HSE06@PBE predicts that Al₂B₂N₃P [Pmm2, no. 25] (at 0.5 gigapascals) has a calculated E_gap of 2.23 eV.
DFT (PBE) predicts that InGaAl2Se6 [R3] (remark: doubtful: the gap is so narrow that the bands may be crossed or inverted) has a calculated E_gap of 0.06 eV.
rev-vdW-DF2 predicts that GeSiC₂ [P6̄m2, no. 187] (P6̄m2 chemical order, 50% hetero-pairs) has a calculated E_gap of 1.43 eV.
HSEsol gives In₄PAs₃ [Amm2, no. 38] a calculated E_gap of 0.29 eV.
DFT (PBEsol) gives a sheet of Sn2SSe3 a calculated E_gap of 0.87 eV.
HSE06@PBE gives A-type Y₂O₃ [P3̄m1, no. 164] a calculated E_gap of 5.96 eV. When Y2O3 (Ia-3) is measured, the band gap is 5.6 eV (approximate value).
HSE06 hybrid DFT predicts that wurtzite CdSe [P63mc] has a calculated E_gap of 1.16 eV. As measured, it has a band gap of 1.74 eV (α, 298 K).
GW (G₀W₀@PBE) predicts that Mo₂S₃Se [P2₁/m, no. 11] (+2.4% equibiaxial strain in (001)) has a calculated E_gap of 0.98 eV. When Mo2S3Se (alloy, P63/mmc) is measured, the optical gap is 1.79 eV (1 layer, photoluminescence).
HSE06@PBE gives LaHfNO₂ [Pmma, no. 51] a calculated E_gap of 2.50 eV. In experiments on LaHfNO2 (Pnma), the band gap is 3.35 eV.
HSE06 hybrid DFT gives anatase-type SnO₂ [I4₁/amd, no. 141] a calculated E_gap of 3.29 eV. Experiment gives SnO2 (P42/mnm) a band gap of 3.5 eV (approximate).
DFT-LDA gives 2H-WSSe [P63mc] a calculated E_gap of 0.75 eV. Measurements on WSSe (P3m1) find an optical gap of 1.9 eV (film, 1 layer, 0 K, photoluminescence).
r2SCAN meta-GGA predicts that La₃Ti₂AlO₉ [P4/mmm, no. 123] (+2% equibiaxial strain in (100)) has a calculated E_gap of 0.00 eV.
HSE06@PBE predicts that ZrSi₅N₈ [Pm, no. 6] (biaxially strained by -2.4% in the (100) plane, cell otherwise fixed) has a calculated E_gap of 4.09 eV.
WC predicts that Sn₃PbS₄ [Pm3̄m, no. 221] has a calculated E_gap of 0.00 eV.
HSE06@PBE predicts that NaBH₈O₇ [P1̄, no. 2] has a calculated E_gap of 6.31 eV.
r2SCAN meta-GGA gives MnCo [P-6m2] (+3% uniaxial strain along [0001]) a calculated E_gap of 0.00 eV.